Computed values

Compound; Space group; Method; Volume [Å³/atom]; expt.
SrYSc₄Ga₂Si₂S₂; Pmmn, orthorhombic; DFT-r2SCAN; 20.7; -
NiGe₂; Cmcm, orthorhombic; DFT-r2SCAN; 17.9; -
CsLiUSe₃; Cmcm, orthorhombic; r²SCAN+rVV10; 29.9; -
CaLaSc3RuSn2; P4/mmm; DFT-r2SCAN; 26.0; -
CaTh₃CN₃; Pm-3m, cubic; HSEsol; 17.0; -
Cs₁₀Mg₇Zn₃As₁₀; P-4m2, tetragonal; r²SCAN+rVV10; 29.3; -
Lu2Pd2Pb; P4/mbm; DFT-r2SCAN; 21.3; volume 21.07 Å³/atom (diffraction)
MnB₃₁N₃₂; P-43m, cubic; DFT-r2SCAN; 6.0; -
Ba2YOsO6; Fm-3m; DFT-r2SCAN; 14.7; -
Cu₃CdO₄; Pm-3n, cubic; r²SCAN+U; 10.7; -
CsMgCl3; P63/mmc; r²SCAN+rVV10; 27.3; -
Hf₁₅Re₉Ir₈; F-43m, cubic; DFT-r2SCAN; 17.1; -